First-principles data

compound  space group  observed  method  formation energy [eV/atom]
TmNiIn  P-62m  -  r2SCAN  -0.6
AcPd2Pb  Pmma  -  r²SCAN+rVV10  -0.8
Ac1 O4 Pa1  R-3m  -  r²SCAN+rVV10  -4.0
Br1 O1 Sc1  Pmmn  -  r²SCAN+rVV10  -3.1
F4 I1 Rb1  I4/mcm  -  r²SCAN+rVV10  -2.1
Au3TaTe4  P-43m  -  r²SCAN+rVV10  -0.2
Ge2 N4 Ti1  P-3m1  -  r²SCAN+rVV10  -0.7
C5 Ga2 Ti6  P-3m1  -  r2SCAN  -0.9
As1 Ca3 N1  Im-3  -  PBEsol  -1.2
In2 Ru1  Fm-3m  -  PBE  0.1
Ga1 I1 P1 Y3  P3m1  -  r2SCAN  -1.2
I1 Na3 O4 W1  P6<sub>3</sub>mc  -  r2SCAN  -2.1
B2 Ba1 C1 Ni2  I4/mmm  -  r2SCAN  -0.1
Li1 O3 Sb1  Pnna  -  r2SCAN  -1.8
As4 Br1 Cs1 O6  P6/mmm  -  optB86b-vdW  -1.4
Na2HfCl6  P21/c  Na2HfCl6 (phase not stated): formation enthalpy = -1857 kJ/mol (298 K)  r²SCAN+rVV10  -2.2
AgInTe2  I-42d  formation enthalpy = -115 kJ/mol (at 298 K, by electromotive force measurements)  r²SCANh  -0.4
Nd3CuAl5  Pmma  -  r2SCAN  -0.5
C4 Hf3 Mo2  R-3m  -  r2SCAN  -0.7
Ba2 P1 Pt2 Si1  P2<sub>1</sub>  -  r2SCAN  -1.2
Rb3Mg(PH2)2(PO4)  P-1  -  r2SCAN  -1.4
Lu1 Na1 O2  C2/m  -  r2SCAN  -3.1
CsZrF5  C2/c  -  r2SCAN  -3.8
H2 P2 Zn1  C2  -  r2SCAN  -0.1
Ba1 Os2 Si2  I4/mmm  -  r2SCAN  -0.5
Al1 Au1 Ba1  P6<sub>3</sub>/mmc  -  r²SCAN+rVV10  -0.6
I1 Li1 O6 Sr2  C2/m  -  r2SCAN  -2.1
MnP-type RhAs  -  -  r2SCAN  -0.5
Ag1 Ge2 Ir1 La1  P4/nmm  -  r2SCAN  -0.7
Mo1 S4 Ta1  Pmma  -  r2SCAN  -1.1
Cu1 Se1  P-3m1  Cu1 Se1 (P63/mmc): formation enthalpy = -39.6 kJ/mol, or -0.205 eV per atom (at 298 K, by calorimetry)  PBE  -0.1
Au5 Sn1  P-62m  Au5 Sn1 (ζ′, hcp, R32): formation enthalpy = -34.8 kJ/mol  r2SCAN  0.0